Calculations on LuPt2Si2 (space group I4/mmm, No. 139) with DFT-PBE yield a calculated bandgap energy of 0.00 eV. With DFT-PBEsol, we obtain for GeSi3C3Sn (space group R3m) an average volume per atom of 13.9 Å^3/atom. Calculations on YMnAs (space group Cmcm, No. 63) with DFT-PBE yield a net magnetic moment μ of 0.00 μ_B/atom. With DFT-PBE, we obtain for zircon-type ScPO4 an average volume per atom of 10.8 Å^3/atom. In experiments on ScPO4 (I41/amd), the volume is 10.50 Å³/atom (diffraction). With DFT-PBEsol, we obtain for Fe5Co4Ni (space group R-3m, No. 166) ((0001)-plane biaxial strain: +0.75%) an average volume per atom of 11.1 Å^3/atom. Calculations on LiInNCl (space group R3m, No. 160) with DFT-r2SCAN yield a calculated bandgap energy of 1.44 eV. With MACE-MPA-0 (machine-learned potential), we obtain for Ge2Si5 (space group Cm, No. 8) (under 3 GPa pressure) an average volume per atom of 20.5 Å^3/atom. Calculations on Rb2Mg2SbBi (space group P4mm, No. 99) (+2% strain applied along the [001] axis) with DFT-PBE (remark: without LO-TO splitting) yield a top zone-centre optical mode of 244 cm-1.